Computed values

Calculations on Pb4SSe3 (No. 25) with GGA-PBE (remark: doubtful) yield an effective mass of electrons of 0.15 m_0.
Calculations on Hg3S2Se (No. 5) with r2SCAN+rVV10 yield an effective mass of electrons of 0.60 m_0.
Calculations on CaGaAl2As (No. 156) with PW91 yield an electronic DOS in a window of about ±0.2 eV centered on the Fermi energy of 0.205 states/eV per atom.
With GGA-PBE, we obtain for β-disodium disulfide (+3% biaxial strain in the (11-20) plane, other dimensions held) (remark: doubtful) a reciprocal of the direction-averaged inverse hole effective mass of 0.988 m_0.
With GW (G0W0@PBEsol), we obtain for rock-salt calcium monoselenide (No. 225) a computed direct gap Eg,dir of 4.498 eV. In the lab, it shows a smallest direct gap of 4.9 eV.
Calculations on In2MnSnTe4 (No. 121) with HSE06 hybrid DFT yield a largest atomic spin magnetic moment of 4.404 Bohr magnetons.
Calculations on NaLiH2 (No. 123) (+1% biaxial strain in the (001) plane) with GW (G0W0@PBE) yield a computed bandgap of 5.7 eV.
Calculations on NbMo3S8 (No. 187) (-1.5% biaxial strain in the (0001) plane) with PBE+D3(BJ) yield an a of 3.137 Å, a unit-cell parameter c of 24.09 Å, a ρ_calc of 5.153 g/cm3, an average nearest-neighbour interatomic distance of 2.405 Å, a d_min(Nb–first shell) of 2.432 Å and a longest Nb–neighbour distance in the first coordination sphere of 2.432 Å.